Calculated properties

formula	space group	system	theory	remark	result	experimental value
SrSnP	-	(100)-oriented slab, slab thickness of about 9 Å, surface indexed in the ordered cell	PBE+D3(BJ)	-	density of electronic states g(E) within roughly 0.2 eV on either side of the Fermi level 0.332 states/eV per atom	-
(0001) rhombohedral Sb surface	-	slab thickness = 14.7 Å	PBEsol	doubtful: the k-mesh, or the interpolation on it, may be too coarse	density of electronic states g(E) within roughly 0.2 eV on either side of the Fermi level 0.119 states/eV per atom	-
(111) antifluorite Na<sub>2</sub>S surface	-	slab thickness = 11.3 Å	HSE03	-	calculated E<sub>gap</sub> 3.12 eV	-
(11-20) PtSeTe surface	#156	slab thickness = 9.8 Å	r2SCAN	-	WF 5.10 eV	-
Hf3ZrO8	Pmm2	neutral O vacancy (site 2 of 6), 24-atom cell, from the pure elements	PBE	-	formation enthalpy 6.05 eV	-
ScGaN<sub>2</sub>	#156	neutral scandium vacancy, 36-site supercell, all Δμ = 0 relative to the elemental phases	PBE	doubtful: it includes the strain energy of another functional's geometry	formation enthalpy 9.76 eV	-
GaAs	#119	neutral native gallium interstitial, 32-atom supercell at -3% equibiaxial strain parallel to (001), As-rich growth conditions	MACE-MPA-0 (machine-learned potential)	-	formation enthalpy 3.13 eV	-
LuFe<sub>2</sub>	#227	-	PBEsol	-	density of electronic states g(E) within roughly 0.4 eV on either side of the Fermi level 0.902 states/eV per atom; spin polarization near E<sub>F</sub> -0.40 %; maximum atom-resolved spin moment 1.633 Bohr magnetons	ordered moment = 1.7 μB (for Fe, by neutron diffraction)
HfPtGe<sub>2</sub>	#31	-	rev-vdW-DF2	-	density of electronic states g(E) within roughly 0.2 eV on either side of the Fermi level 0.392 states/eV per atom	-
β-Si<sub>3</sub>N<sub>4</sub>	-	-	PBE0	-	calculated largest eigenvalue gap in the neighborhood of the Fermi level 6.610 eV; calculated energy of the lowest unoccupied state relative to the highest occupied state 6.610 eV	Si3N4 (amorphous): band gap = 5.0 eV (approximate value)
In<sub>2</sub>Sn	#12	-	PBEsol	-	smallest interatomic separation 3.279 Å	-
HfZrO<sub>4</sub>	#7	neutral oxygen vacancy (site 2 of 4), 24-site supercell, all Δμ = 0 relative to the elemental phases	r²SCAN+rVV10	doubtful: it includes the strain energy of another functional's geometry	formation enthalpy 6.82 eV	-
HfTaSi<sub>2</sub>	#166	-	PBE	doubtful: it includes the strain energy of another functional's geometry	E<sub>f</sub> -0.37 eV per atom	-
(010) Sb<sub>4</sub>Se<sub>3</sub>Te<sub>3</sub> surface	#12	slab thickness = 4.1 Å	PBEsol	-	IP 5.06 eV	-
(100) AuCuAl<sub>4</sub> surface	#97	slab thickness = 12.3 Å	PBEsol	-	avg. NN distance r<sub>NN</sub> 2.545 Å; vertical distance between the film's topmost and bottommost nuclei 10.58 Å; smallest interatomic separation 2.486 Å	-
Cd2MgS3	P3m1	As substituting for S (next to 1 Cd and 3 Mg), 1 in 12	HSE06	-	calculated largest eigenvalue gap in the neighborhood of the Fermi level 1.721 eV; calculated energy of the lowest unoccupied state relative to the highest occupied state 0.000 eV; total spin moment per cell 1 Bohr magnetons; maximum atom-resolved spin moment 0.351 Bohr magnetons	-